First-principles data

We ran isotropic Eliashberg theory in r²SCAN on ZrZnAl2 (P4/mmm) and found that its superconducting critical temperature T_c from the isotropic Eliashberg equations is 0.0 K.

We ran DFT (r2SCAN) on Cu4DyIn (F-43m, no. 216) and found that its mean atomic volume is 15.3 A^3/atom.

When AlIn2N3 (Cmc21, no. 36) (temperature: 300) is calculated with hybrid DFT (HSE06), the BTE-calculated κ_latt in the direction of easiest heat flow at 300 K (DFT-HSE06) is 56.32 W m-1 K-1, the HSE06-BTE average κ_lat at 300 K with no isotope scattering is 53.11 W m-1 K-1, the relative weight of the four-phonon channel in the scattering of phonons that carry heat, from HSE06-based Boltzmann transport at 300 K is 4.0 %, the Λ_50 at 300 K (phonon BTE, HSE06) is 404.0 nm, the lattice contribution to the a-axis thermal conductivity at 300 K (HSE06 + BTE) is 47.77 W m-1 K-1 and the lattice thermal conductivity along the b axis at 300 K from the Boltzmann transport equation with HSE06 is 54.36 W m-1 K-1.

When Be2GeHo2O7 melilite is calculated with hybrid DFT (HSE06) (remark: 4f levels left out), the theoretical direct gap E_g^dir is 6.37 eV.

We ran anisotropic Eliashberg theory in r²SCAN on B3Ru7 (P63mc, no. 186) and found that its superconducting transition temperature from anisotropic Eliashberg theory with the r2SCAN functional is 11.9 K. In the lab, it shows a superconducting temperature of 2.58 K.

When GeSe2 (R-3m, no. 166) (temperature: 300) is calculated with Boltzmann equation in the hybrid HSE06+D3 (remark: k-mesh untested), the average lattice thermal conductivity at 300 K from the Boltzmann transport equation (HSE06) is 5.92 W m-1 K-1.

We ran DFT (r2SCAN) on Co7Ge3 (C2/m, no. 12) and found that its mean atomic volume is 11.5 A^3/atom.

When NbSe5 (Cmcm, no. 63) is calculated with r²SCAN+D4, the luminous transmittance in daylight (10 nm film) is 54 %, the width of the spectral range with hyperbolic behavior is 0.05 eV, the C* value in CIELAB colour space is 9, the L* is 67, the CIELAB a* is 1 and the b* value is 9.

When AlCsO2 (Fd-3m, no. 227) is calculated with r²SCAN0, the mean atomic volume is 16.5 A^3/atom. Experimentally, it has a volume of 16.60 Å³/atom (diffraction).

When CoGeSc (Pnma, no. 62) is calculated with DFT (r2SCAN), the ΔH_f is -0.69 eV/atom.

We ran DFT (r2SCAN) on CdTe4Zn3 (P-43m, no. 215) and found that its ΔH_f is -0.56 eV/atom.

We ran DFT (r2SCAN) on LaYAl4 (F-43m) and found that its ΔH_f is -0.53 eV/atom.

We ran r²SCANh on kesterite Cu2ZnGeS4 (I-4) and found that its mean atomic volume is 18.5 A^3/atom.

When Ag2AsCuS4 (I-4, no. 82) is calculated with DFT (r2SCAN), the static dielectric constant κ is 12.5.

We ran r²SCAN+rVV10 on β-MnS (F-43m) and found that its K_0 is 62 GPa. In experiments on MnS (Fm-3m), the bulk modulus is 72 GPa.

We ran r²SCAN+rVV10 on ClNdS (P21/c, no. 14) (remark: 4f moments left out) and found that its net magnetic moment μ is 0.00 μ_B/atom.